{"formula": "BaTiWN4", "sg": "I-4", "xc": "HSE", "calculated direct gap Eg^dir [eV]": 3.14, "crystallographic density Dx [g/cm^3]": 5.21, "energy relative to competing phases [meV atom⁻¹]": 22}
{"formula": "TlCdZrF7", "sg": "Cmcm, No. 63", "xc": "HSE", "calculated direct gap Eg^dir [eV]": 6.40}
{"formula": "MgAl2O3(TeO3)", "sg": "R-3, No. 148", "xc": "r2SCAN+rVV10", "calculated direct gap Eg^dir [eV]": 3.26}
{"formula": "Pb2HgCl6", "sg": "P-6", "xc": "HSE", "calculated direct gap Eg^dir [eV]": 3.10}
{"formula": "LiBe(SO4)F", "sg": "Cc, No. 9", "xc": "HSE", "calculated direct gap Eg^dir [eV]": 8.63, "crystallographic density Dx [g/cm^3]": 2.29, "energy relative to competing phases [meV atom⁻¹]": 21}
{"formula": "IrTe6Br3", "sg": "R-3c, No. 167", "xc": "HSE", "calculated direct gap Eg^dir [eV]": 1.82}
{"formula": "Na2CrCl4", "sg": "P21/c, No. 14", "xc": "r2SCAN+U+rVV10", "calculated direct gap Eg^dir [eV]": 1.80}
{"formula": "CsCo3S4", "sg": "Ima2", "xc": "r²SCAN", "calculated direct gap Eg^dir [eV]": 0.37}
{"formula": "Cs2U2O7", "sg": "C2/m, No. 12", "xc": "r2SCAN+U", "calculated direct gap Eg^dir [eV]": 2.16}
{"formula": "Na2SbBr5", "sg": "C2, No. 5", "xc": "HSE", "calculated direct gap Eg^dir [eV]": 2.03}
{"formula": "Bi2Si2O5", "sg": "C2, No. 5", "xc": "HSE", "calculated direct gap Eg^dir [eV]": 1.36}
{"formula": "SrCu2O2", "sg": "I41/amd", "xc": "HSE", "calculated direct gap Eg^dir [eV]": 3.19, "experiment": "band gap 3.3 eV (298 K)"}
{"formula": "LiNiBr3", "sg": "R3c, No. 161", "xc": "r2SCAN+U+rVV10", "calculated direct gap Eg^dir [eV]": 2.54}
{"formula": "AgBiI4", "sg": "P2/m, No. 10", "xc": "HSE", "calculated direct gap Eg^dir [eV]": 2.10, "crystallographic density Dx [g/cm^3]": 5.34, "energy relative to competing phases [meV atom⁻¹]": 35, "experiment": "AgBiI4 (alloy, Fd-3m): smallest direct gap 1.8 eV (film, UV-vis absorption)"}
{"formula": "RbGeI3", "sg": "Pnma, No. 62", "xc": "HSE", "calculated direct gap Eg^dir [eV]": 2.85}
{"formula": "NaCr5Se8", "sg": "C2/m, No. 12", "xc": "r²SCAN", "calculated direct gap Eg^dir [eV]": 0.70}